| compound | space group | system | method | remark | result | measured |
|---|---|---|---|---|---|---|
| HfZrPtAl | F4̄3m, #216 | - | PET-OMat-S (machine-learned potential) | - | longitudinal speed of sound in a polycrystal 3.362 km/s; transverse speed of sound in a polycrystal 0.692 km/s; elastic Debye temperature 89.15 K | - |
| ZrSSe | P2₁/m, #11 | - | PBE+D3(BJ) | - | density 4.848 g/cm³; mean distance to the nearest neighbour 2.587 Å; lattice constant a 5.909 Å; lattice constant b 3.681 Å; lattice constant c 6.370 Å; β of the conventional cell 90.64 ° | - |
| K₂V₂OF₁₀ | P2/c, #13 | - | PBE+U | - | largest spin moment on one atom 0.000 μB | - |
| GeBiSbTe₄ | - | atomically thin sheet, -2% biaxial strain in its plane | r2SCAN+rVV10 | doubtful | ionization potential 4.71 eV | - |
| ZrTiCr2Fe2 | Amm2 | - | PET-OMat-S (machine-learned potential) | - | shear modulus (Hill average) 55.24 GPa; Young's modulus (Hill average) 147.1 GPa | - |
| ordered In₀.₇₅Al₀.₂₅Sb₀.₅As₀.₅ | C2, #5 | - | r2SCAN | - | calculated smallest direct gap 0.490 eV | - |
| SbSeBr (antimony selenobromide) | Pnma, #62 | - | PBE+D3 | - | formation energy -0.54 eV per atom | - |
| MgCuZn | Imma, #74 | +1.6% biaxial strain in the (001) plane, other dimensions held | PBEsol | - | density of states within about 0.2 eV of the Fermi level 0.248 states/eV per atom; energy relative to the unstrained cell 4.527 meV/atom; mean in-plane stress, positive in tension 3.138 GPa | - |
| ordered W₀.₅Mo₀.₅Te₂ | P6̄m2, #187 | - | LDA | - | shear modulus (Hill average) 38.91 GPa; Young's modulus (Hill average) 91.21 GPa; elastic constant C11 147.2 GPa; elastic constant C12 30.94 GPa; elastic constant C13 14.51 GPa | - |
| RhCo | R3̄m, #166 | - | PBEsol | - | lattice constant a 2.613 Å; lattice constant c 12.52 Å; density 10.89 g/cm³; mean distance to the nearest neighbour 2.575 Å; shortest distance from Rh to its first shell of neighbours 2.575 Å; longest distance from Rh to its first shell of neighbours 2.613 Å | - |
| SnBiSbTe₄ | - | atomically thin sheet, +2% uniaxial strain in its plane, at right angles to a shortest lattice vector | LDA | - | ionization potential 5.32 eV | - |
| VWN₂ | Imm2, #44 | - | PBE | - | volume 9.5 Å³ per atom | - |
| Heusler MnNi₂Ge | - | - | PBE | - | volume 12.2 Å³ per atom | - |
| Bi₂O₂S (bismuth oxysulfide) | I4/mmm, #139 | on the lattice of Bi2O2Se | PBEsol | doubtful | hole mass (harmonic mean over directions) 0.682 m_e | - |
| Sr3Ti2SnO9 | P4/mmm | -2.4% uniaxial strain along [001] | PBEsol | - | volume 12.2 Å³ per atom | - |
| Y₂GeSnO₇ | Cm, #8 | -0.75% biaxial strain in the (010) plane | optB88-vdW | doubtful: it includes the strain energy of another functional's geometry | energy relative to the unstrained cell 0.666 meV/atom | - |
| cubic cadmium telluride | - | -2.4% uniaxial strain along [111] | PET-OMAD-S (machine-learned potential) | - | volume 33.9 Å³ per atom | unstrained CdTe (F-43m): volume = 34.01 Å³/atom (diffraction) |
| ScGe₂BiSe₅ | P3m1, #156 | +1% biaxial strain in the (0001) plane | rev-vdW-DF2 | doubtful: the average over energy may be far from the value at the Fermi level itself, and can even change the other way | density of states within about 0.2 eV of the Fermi level 0.205 states/eV per atom | - |
| Hf₂NbTi₃C₆ | C2/m, #12 | -3.6% biaxial strain in the (001) plane | PBE | - | volume 10.6 Å³ per atom | - |
| Sc2YGaSiO8 | Cm | - | PBEsol | doubtful | hole mass (harmonic mean over directions) 2.617 m_e | - |
| Cu₂ScGaO₄ | P3̄m1, #164 | - | LDA | - | volume 11.5 Å³ per atom | - |
| 2H-GaCuO₂ | - | - | PBEsol | - | static dielectric constant 10.5 | - |
| Ga2Al3P4As | Imm2 | - | MACE-MPA-0 (machine-learned potential) | - | bulk modulus 89 GPa | - |
| AgMnSnO₄ | Pmc2₁, #26 | - | PBE+U | - | net magnetic moment 0.00 μB per atom | - |
| LiNbO₃ (lithium niobate) | C2/m, #12 | - | HSE06@PBE | - | calculated smallest direct gap 5.613 eV | LiNbO3 (R3c): smallest direct gap = 4.0 eV (single crystal, 298 K, direct transition) |
| ordered In₀.₅Ga₀.₅Se | P4/mmm, #123 | +4.5% biaxial strain in the (001) plane | PBEsol | - | strain normal to the (001) plane -3.246 % | - |
| YScN2 | P4/mmm | - | LDA | - | lowest optical phonon at the zone centre (negative if imaginary) -131.7 cm⁻¹ | - |
| CuAu-ordered In₀.₅Ga₀.₅Sb | - | +1% biaxial strain in the (001) plane, other dimensions held | LDA | - | mean distance to the nearest neighbour 2.691 Å; shortest distance from Ga to its first shell of neighbours 2.661 Å; longest distance from Ga to its first shell of neighbours 2.661 Å | - |
| ordered Ga₀.₅Al₀.₅N | P3m1, #156 | -2.4% biaxial strain in the (0001) plane | LDA | - | calculated smallest direct gap 2.765 eV | - |
| ordered In₀.₅Al₀.₂₅Ga₀.₂₅S₀.₂₅Se₀.₇₅ | P3m1, #156 | -0.8% uniaxial strain along [1-100] | HSE06@PBE | - | calculated smallest direct gap 1.384 eV | - |
| TiMoN2 | P4/mmm | - | PBEsol | - | lowest optical phonon at the zone centre (negative if imaginary) -232.9 cm⁻¹ | - |
| ordered PbSi₀.₅Ge₁.₅ | P3m1, #156 | - | PBE | - | density 6.440 g/cm³; mean distance to the nearest neighbour 2.614 Å; lattice constant a 4.017 Å; lattice constant c 24.37 Å; mean distance from the Pb site to its 4 nearest neighbours 3.097 Å | - |